First-principles data

Bi2O2S (bismuth oxysulfide) (Pnnm, No. 58)
functional: r²SCAN+rVV10
V/N: 17.6 A^3/atom

BrCl3Pb2 (Pmc2_1, No. 26)
functional: r²SCAN+rVV10
V/N: 26.5 A^3/atom

Si15C17 (I-43m)
functional: DFT (r2SCAN)
V/N: 10.0 A^3/atom

scheelite-type rubidium periodate
functional: DFT (r2SCAN)
V/N: 19.1 A^3/atom
expt.: volume = 19.04 Å³/atom (diffraction)

O8Pt3Zn2 (P6_3mc, No. 186)
functional: DFT (r2SCAN)
V/N: 11.3 A^3/atom

Ag2HgI4 (silver tetraiodomercurate) (I-4, No. 82)
functional: r²SCAN+rVV10
V/N: 36.3 A^3/atom
expt.: volume = 36.01 Å³/atom (diffraction)

Mg6PdCu2 (I4/mmm)
functional: DFT (r2SCAN)
V/N: 17.6 A^3/atom

Zr3IrPt2Ga3 (P-62m)
functional: DFT (r2SCAN)
V/N: 17.5 A^3/atom

LaNiN (P42/mmc)
functional: r²SCAN+rVV10
V/N: 16.3 A^3/atom

Ca2O6SbSc (R3, No. 146)
functional: DFT (r2SCAN)
V/N: 12.4 A^3/atom

F5S3Sb (P1, No. 1)
functional: r²SCAN+D4
V/N: 18.7 A^3/atom

Na4AuPb (Fmmm)
functional: DFT (r2SCAN)
V/N: 26.1 A^3/atom

Ba5Hg3Pb3 (P-6m2, No. 187)
functional: DFT-PBE
V/N: 37.4 A^3/atom

Sc2Se3 (scandium(III) selenide) (C2/m, No. 12)
functional: HSE06+D3
V/N: 22.7 A^3/atom

chalcopyrite copper aluminum ditelluride
functional: hybrid DFT (HSE06)
V/N: 27.7 A^3/atom

Ag3LiO2 (Ibam, No. 72)
functional: DFT (r2SCAN)
V/N: 14.0 A^3/atom
expt.: volume = 14.10 Å³/atom (diffraction)

Se7Tl8 (Fm-3m, No. 225)
functional: DFT (r2SCAN)
V/N: 29.5 A^3/atom

BaCdSiTe4 (I-4, No. 82)
functional: r²SCAN+rVV10
V/N: 35.5 A^3/atom

Al3Dy2La10Sn (Pmm2, No. 25)
functional: DFT (r2SCAN)
V/N: 30.7 A^3/atom

Rb2SiO3 (rubidium metasilicate) (Cmcm, No. 63)
functional: r²SCAN+rVV10
V/N: 18.0 A^3/atom
expt.: Rb2SiO3 (P21/c): volume = 19.01 Å³/atom (diffraction)

AuKS (Cmcm, No. 63)
functional: DFT (r2SCAN)
V/N: 27.6 A^3/atom
expt.: volume = 26.89 Å³/atom (diffraction)

Pt6ZnGa8Ge3 (P-4m2)
functional: DFT (r2SCAN)
V/N: 17.5 A^3/atom

Ba2O6TaTl (R-3, No. 148)
functional: DFT (r2SCAN)
V/N: 14.9 A^3/atom

CaTh(PO4)2 (calcium thorium phosphate) (Pc, No. 7)
functional: DFT (r2SCAN)
V/N: 12.1 A^3/atom

In4SiP (P-3m1)
functional: DFT (r2SCAN)
V/N: 24.9 A^3/atom

GaZn5 (Cmmm, No. 65)
functional: DFT (r2SCAN)
V/N: 14.8 A^3/atom

LaMnO3 (Imma)
functional: DFT (r2SCAN)
V/N: 12.0 A^3/atom
expt.: LaMnO3 (Pnma): volume = 12.12 Å³/atom (diffraction)

Ca2H4Ru (I4/mmm, No. 139)
functional: DFT (r2SCAN)
V/N: 12.7 A^3/atom

BaLa2N4Si (I-42d, No. 122)
functional: DFT (r2SCAN)
V/N: 16.4 A^3/atom

AgLa2O4 (I4/mmm, No. 139)
functional: DFT (r2SCAN)
V/N: 15.2 A^3/atom

Re4OsAl4 (I4/mmm)
functional: DFT (r2SCAN)
V/N: 14.0 A^3/atom

AuGeSc (F-43m, No. 216)
functional: DFT (r2SCAN)
V/N: 20.2 A^3/atom
expt.: AuGeSc (P63mc): volume = 18.34 Å³/atom (diffraction)